CoNiZr4 [I422] was studied in mBEEF, where its mean atomic volume equals 17.9 A^3/atom.
GdPd2Si2 [I4/mmm] was studied in optPBE-vdW, where its mean atomic volume equals 17.6 A^3/atom.
CsK2TlCl4 [P2/m] was studied in PET-OMat-S (machine-learned potential), where its mean atomic volume equals 35.9 A^3/atom.
Pt3Si [C2/m] was studied in PET-OMat-S (machine-learned potential), where its mean atomic volume equals 15.2 A^3/atom.
AuCuSn8 [C222] was studied in r2SCAN meta-GGA, where its mean atomic volume equals 24.7 A^3/atom.
Within r2SCAN meta-GGA, K2BaSiSe4 [I-42m] is found to have a mean atomic volume of 33.6 A^3/atom.
C3Mo2NTi2 [R-3m] was studied in MACE-MPA-0 (machine-learned potential), where its mean atomic volume equals 10.1 A^3/atom.
Fe2OsP4Ru [Pm] was studied in DFT (PBEsol), where its mean atomic volume equals 12.1 A^3/atom.
AgF6FeSr [P-31c] was studied in PBE+U, where its mean atomic volume equals 16.4 A^3/atom.
Within r2SCAN meta-GGA, Sc4TiCd5 [P4/mmm] (+0.5% biaxial strain in the (110) plane) (remark: doubtful) is found to have a mean atomic volume of 21.4 A^3/atom.
Measurements on Ti (P63/mmc) find a volume of 17.66 Å³/atom (diffraction). Within GFN1-xTB (tight binding), α-Ti is found to have a mean atomic volume of 18.3 A^3/atom.
Within r2SCAN meta-GGA, La3MgN [Pmmm] (under biaxial strain of -3% in the (010) plane) is found to have a mean atomic volume of 27.0 A^3/atom.
Within PET-OMAD-S (machine-learned potential), La4O8Pd [Cmmm] is found to have a mean atomic volume of 14.6 A^3/atom.
AlGa4NP4 [R3m] (-3% biaxial strain in the (0001) plane) was studied in DFT (PBEsol), where its mean atomic volume equals 17.3 A^3/atom.
Within PET-OMAD-S+D3(BJ) (machine-learned potential), Hg2InRbTe4 [I222] (remark: doubtful: it relaxed to a cell whose proportions differ from the given one's by over 8%) is found to have a mean atomic volume of 33.6 A^3/atom.
When Sr2MgMoO6 (P-1) is measured, the volume is 12.29 Å³/atom (diffraction). Within DFT (PBEsol), Sr2MgMoO6 [P-1] is found to have a mean atomic volume of 12.2 A^3/atom.
When Si2V (P6422) is measured, the volume is 12.82 Å³/atom (diffraction). Within DFT-LDA, C40 Si2V [P6_422] is found to have a mean atomic volume of 12.3 A^3/atom.
Ba2O4Ta [I4/mmm] (-1.6% [001] uniaxial strain) was studied in HSE06 hybrid DFT, where its mean atomic volume equals 15.8 A^3/atom.
Within HSE06+D3, C2H6Hg [P21/c] is found to have a mean atomic volume of 11.2 A^3/atom.
Within DFT (PBEsol), AsB4NP2 [Pm] is found to have a mean atomic volume of 10.5 A^3/atom.
YBiIn2O6 [P-6m2] was studied in r2SCAN meta-GGA, where its mean atomic volume equals 14.7 A^3/atom.
Within rev-vdW-DF2, B3N2Sb [Fmm2] is found to have a mean atomic volume of 13.5 A^3/atom.
Within DFT (PBEsol), GdO4Y [Cm] is found to have a mean atomic volume of 12.9 A^3/atom.
Sn2NiF6 [P-3] (spins alternating (10-11) planes) was studied in rVV10, where its mean atomic volume equals 13.7 A^3/atom.
Within DFT (PBEsol), Cd3GaIn4Zr8 [I4/mmm] (-1.5% [001] uniaxial strain) is found to have a mean atomic volume of 20.6 A^3/atom.
As2Br2SeTe [Pm] was studied in rev-vdW-DF2, where its mean atomic volume equals 27.9 A^3/atom.
MoNbW [C2/m] (pressurized to 16 GPa) was studied in r2SCAN meta-GGA, where its mean atomic volume equals 15.5 A^3/atom.
As2Ca3MgN2Zn2 [Pm] was studied in DFT (PBEsol), where its mean atomic volume equals 18.0 A^3/atom.
Within MACE-MPA-0+D3(BJ) (machine-learned potential), HfKNbO6Sr [F-43m] is found to have a mean atomic volume of 13.6 A^3/atom.
Within DFT (PBEsol), CoMo4Ta [Cmmm] is found to have a mean atomic volume of 15.0 A^3/atom.
Within DFT-LDA, SrTe3 [P-42_1m] (pressurized to 2 GPa) is found to have a mean atomic volume of 29.1 A^3/atom.
Within DFT (PBEsol), AgCu2S4Sb [I-42m] is found to have a mean atomic volume of 20.3 A^3/atom.